First-principles data

DFT (r2SCAN) gives Tl2Na2TiTe4 in C222 (on the lattice of Cs2Na2TiTe4) a calculated band gap of 1.51 eV.
vdW-DF-cx predicts that trigonal AgAuIn2 in P-3m1, trigonal (constrained to the PdAuIn2 lattice) has a mean density of states in a window of roughly ±0.2 eV centred on EF of 0.396 states/eV per atom and a Fermi velocity averaged over the Fermi surface of 10.69 10⁵ m/s.
DFT-PBEsol predicts that rhombohedral CsZn2BO3Cl2 in R32, rhombohedral has a static dielectric constant of 5.1.
MACE-MPA-0 (machine-learned potential) predicts that tetragonal ScInBiO2 in I4mm, tetragonal ((001) plane strained biaxially by +2.4%) has an E_strained − E_unstrained of 8.474 meV per atom and a mean in-plane normal stress in the tension-positive convention of 2.899 GPa.
DFT (r2SCAN) gives tetragonal NaHS in I4/m, tetragonal (+2.4% biaxial (001) strain at constant perpendicular cell length) a ⟨dNN⟩ of 1.866 angstrom, a shortest H–neighbor distance in the first coordination shell of 1.351 angstrom and a maximum first-shell H–neighbour separation r_max of 1.351 angstrom.
DFT-PBEsol gives trigonal In2GaAl3N6 in P31m, trigonal a frequency of the lowest Γ-point optical mode (negative values denote imaginary frequencies) of 139.4 cm^-1, an average high-frequency dielectric constant of 5.806 and a direction-averaged n(0) of 2.410.
DFT (r2SCAN) gives rhombohedral LiAlSnPbO6 in R3, rhombohedral a V/N of 11.1 Å³ per atom.
DFT (LDA) predicts that cubic Zn7Rh in Fm-3m, cubic (remark: doubtful) has a mean density of states in a window of roughly ±0.2 eV centred on EF of 0.317 states/eV per atom.
r²SCAN+D3(BJ)-ATM gives V5Ge in Cmmm a mean density of states in a window of roughly ±0.2 eV centred on EF of 0.810 states/eV per atom.
DFT-PBEsol predicts that tetragonal BeCd2ZnTe4 in I-4, tetragonal has a bulk modulus B0 of 48 GPa.
DFT-PBEsol predicts that orthorhombic TiTaCSi in Pmm2, orthorhombic has a bulk modulus B0 of 180 GPa.
Measurements on CuAlTe2 (I-42d) find a band gap of 2.06 eV. hybrid DFT (HSE06) predicts that CuAlTe2 in I-42d has a calculated band gap of 2.19 eV.
WC predicts that tetragonal CaMgSe2 in P4/mmm, tetragonal ((100) plane strained biaxially by -0.5%) has a calculated band gap of 1.31 eV.
DFT (r2SCAN) gives monoclinic Hf2NbVN2 in Pm, monoclinic a density of 10.81 g/cm^3, a ⟨dNN⟩ of 2.119 angstrom, a lattice constant a of 4.923 angstrom, a lattice parameter b of 3.049 angstrom, a cell parameter along the c axis of 5.413 angstrom and a conventional unit cell angle β of 91.88 °.
DFT (LDA) predicts that tetragonal FeAuNi in I4mm, tetragonal has a mean density of states in a window of roughly ±0.2 eV centred on EF of 0.983 states/eV per atom, a Fermi velocity averaged over the Fermi surface of 3.037 10⁵ m/s, an electron spin polarization in an energy window around EF of -66.75 % and a maximum local spin moment of 2.672 Bohr magnetons.
DFT-PBEsol predicts that AcCuOTe in P4/nmm has a calculated band gap of 1.02 eV.
hybrid DFT (HSE06) predicts that tetragonal Mg2PbZnSe4 in I-42m, tetragonal has a V/N of 28.4 Å³ per atom.
HSE06+D3(BJ) predicts that monoclinic Sr2H4SeS3 in Cm, monoclinic has a V/N of 21.4 Å³ per atom.
DFT (r2SCAN) predicts that rhombohedral ordered MnS0.25Te0.75 in R3m, rhombohedral (remark: not the ground state) has a ΔEf of -0.64 eV per atom.
hybrid DFT (HSE06) predicts that tetragonal CoNi5Al2 in I4/mmm, tetragonal has a calculated band gap of 0.00 eV.
rev-vdW-DF2 predicts that ZrIrCuIn in F-43m has a V/N of 17.2 Å³ per atom.
In the lab, CsIO3 (R3m) shows a volume of 20.37 Å³/atom (296 K, diffraction). DFT (r2SCAN) gives rhombohedral CsIO3 in R3m, rhombohedral a V/N of 20.6 Å³ per atom.
Experiment gives unstrained Au3Cu (Pm-3m) a volume of 17.07 Å³/atom (diffraction). DFT (r2SCAN) predicts that L12 Au3Cu ((110) plane strained biaxially by +2%) has a V/N of 16.4 Å³ per atom.
Stillinger-Weber (force field) predicts that rhombohedral ordered CdS0.2Te0.8 in R3m, rhombohedral (under uniaxial strain of -0.8% in the [1-100] direction) has a V/N of 31.9 Å³ per atom.
DFT (r2SCAN) gives PbCd5Se6 in C2/m a density of 7.176 g/cm^3, a ⟨dNN⟩ of 2.807 angstrom, a lattice constant a of 7.055 angstrom, a lattice parameter b of 12.24 angstrom, a cell parameter along the c axis of 7.056 angstrom and a conventional unit cell angle β of 109.2 °.
hybrid DFT (HSE06) predicts that rhombohedral Ga3Al2N2As3 in R3m, rhombohedral (constrained to the Ga3Al2N2P3 lattice) has a calculated band gap of 0.00 eV.
MACE-MPA-0 (machine-learned potential) predicts that Sc4Nb3Se in Cmmm (remark: without LO-TO splitting) has an ω_max(Γ) of 245 cm^-1.
vdW-DF3-opt2 predicts that TaNbMoRh in P4mm has a ΔEf of -0.30 eV per atom.
SG4 predicts that monoclinic CaLaPt4 in C2/m, monoclinic has a V/N of 21.6 Å³ per atom.
MACE-MPA-0 (machine-learned potential) gives rhombohedral LaAgSSe in R-3m, rhombohedral (remark: doubtful: the cell is unstable against strain in DFT) a single-crystal elastic constant C44 of 8.10 GPa, a Poisson's ratio (Voigt–Reuss–Hill average) of 0.391, a polycrystalline longitudinal sound velocity of 3.551 km s⁻¹, a vt (polycrystal) of 1.503 km s⁻¹ and a Debye temperature from elastic constants of 171.6 K.
hybrid DFT (HSE06) gives tetragonal Ti2AgZn in I4/mmm, tetragonal (remark: without LO-TO splitting) an ω_max(Γ) of 271 cm^-1.
hybrid DFT (HSE06) gives BeZnS2 in I-42d a calculated band gap of 4.17 eV.